Simulation summary

We ran rigid-ion Morse (force field) on orthorhombic Ge₃SiO₈ [Cmmm, No. 65] (+2% (001) biaxial strain) and found that its strain energy per atom is 10.18 meV atom⁻¹ and its average in-plane stress (tensile positive) is 8.439 GPa.
When rhombohedral MnCd₄S₅ [R3m, No. 160] (-2% (0001) biaxial strain) is calculated with DFT (LDA), the lattice parameter a is 3.957 Å, the c lattice constant is 50.20 Å, the mass density is 4.865 g/cm3, the average nearest-neighbor distance is 2.434 Å, the shortest S–neighbor distance in the first coordination shell is 2.319 Å and the maximum first-shell bond length around sulfur is 2.488 Å.
We ran DFT (LDA) on tetragonal AlTlSe₂ [I4/mcm, No. 140] and found that its calculated min. direct gap is 0.161 eV.
We ran MACE-MPA-0 (machine-learned potential) on rhombohedral Mg₂SSe [R3̄m, No. 166] and found that its mean atomic volume is 19.2 A^3/atom.
We ran SevenNet-0+D3(BJ) (machine-learned potential) on Li2GaAlO4 [C2221] (-2% biaxial strain in the (001) plane) and found that its mean atomic volume is 10.7 A^3/atom.
When trigonal AlBNSb [P3m1, No. 156] (constrained to the AlBNAs lattice) is calculated with DFT (LDA) (remark: doubtful), the mean carrier speed at the Fermi energy is 8.932 10⁵ m/s.
When L12 Ni₃Pt is calculated with DFT (PBEsol), the Debye temperature from elastic constants is 408.0 K.
Measurements on MgTe (F-43m) find a band gap of 3.6 eV. When MgTe [F-43m] is calculated with DFT (LDA), the calculated min. direct gap is 2.382 eV.
When cubic Mn₃NiN (manganese nickel nitride) [Pm3̄m, No. 221] is calculated with rSCAN, the mean atomic volume is 9.9 A^3/atom.
We ran PBE+U+D3(BJ)-ATM on rhombohedral ZnMgO₂ [R3̄m, No. 166] (-1.5% [0001] uniaxial strain) and found that its lowest optical phonon frequency at Γ (imaginary shown as negative) is 172.0 cm⁻¹ and its mean electronic dielectric constant ε∞ is 4.011.
We ran PET-OMat-S (machine-learned potential) on hexagonal SnLa₂ [P6₃/mmc, No. 194] and found that its bulk elastic modulus is 46 GPa.
When hexagonal YSbTe₄ [P6̄m2, No. 187] (constrained to the BiSbTe₄ lattice) is calculated with PBE+D3(BJ), the calculated E_gap is 0.00 eV.